{"formula": "cubic niobium dioxide (NbO₂)", "sg": "Fm3̄m, No. 225", "expt.": "NbO2 (I41/a): volume = 11.69 Å³/atom (diffraction)", "xc": "MACE-MPA-0 (machine-learned potential)", "volume [Å³/atom]": 10.8}
{"formula": "rhombohedral In₂Ga₂Al₃P₇", "sg": "R3m, No. 160", "xc": "PBEsol", "volume [Å³/atom]": 21.7}
{"formula": "triclinic C₁₈H₁₀F₂N₂O₄", "sg": "P1̄, No. 2", "case": "at 2 GPa", "expt.": "C18H10F2N2O4 (P-1) at ambient pressure: volume = 10.92 Å³/atom (293 K, diffraction)", "xc": "rVV10", "volume [Å³/atom]": 9.1}
{"formula": "C20H16Br4InS8Se8", "sg": "P-1", "case": "at 1 GPa", "xc": "r²SCAN+D4", "volume [Å³/atom]": 15.1}
{"formula": "orthorhombic AuNi₂Sn₂", "sg": "Pmma, No. 51", "xc": "PBEsol", "volume [Å³/atom]": 16.3}
{"formula": "monoclinic ordered TiSi₀.₅Ge₀.₅", "sg": "C2/m, No. 12", "case": "+1% biaxial strain in the (100) plane", "xc": "PBEsol", "volume [Å³/atom]": 15.0}
{"formula": "trigonal SnGe₂SeTe₂", "sg": "P3̄m1, No. 164", "case": "+2% biaxial strain in the (11-20) plane", "xc": "PET-MAD-S 1.6 (machine-learned potential)", "volume [Å³/atom]": 27.7}
{"formula": "rhombohedral GaBiO", "sg": "R3̄m, No. 166", "xc": "r²SCAN+rVV10", "volume [Å³/atom]": 18.1}
{"formula": "orthorhombic ordered Hf₀.₅Ti₀.₅Te₂", "sg": "Imma, No. 74", "xc": "rVV10", "volume [Å³/atom]": 30.3}
{"formula": "orthorhombic HfSn₂SiO₈", "sg": "Immm, No. 71", "xc": "HSE06", "volume [Å³/atom]": 11.1}
{"formula": "tetragonal GaAl₄N₂As₃", "sg": "I4̄m2, No. 119", "case": "at 6 GPa", "xc": "r²SCAN-L", "volume [Å³/atom]": 16.0}
{"formula": "Ti6In2N", "sg": "P-3m1", "case": "at 4.5 GPa", "xc": "HSE06", "volume [Å³/atom]": 15.6}
{"formula": "rhombohedral ordered Cd₀.₄Zn₀.₆Se₀.₆Te₀.₄", "sg": "R3m, No. 160", "case": "at 1 GPa", "xc": "HSE06", "volume [Å³/atom]": 27.2}
{"formula": "trigonal W₂MoSe₄Te₂", "sg": "P3m1, No. 156", "xc": "rev-vdW-DF2", "volume [Å³/atom]": 22.8}
{"formula": "GaAl3P2Sb2", "sg": "Amm2", "case": "-1% uniaxial strain along [001]", "xc": "r²SCAN+D3(BJ)", "volume [Å³/atom]": 24.2}
{"formula": "orthorhombic Fr₃KBrCl₃", "sg": "Amm2, No. 38", "xc": "r2SCAN", "volume [Å³/atom]": 43.4}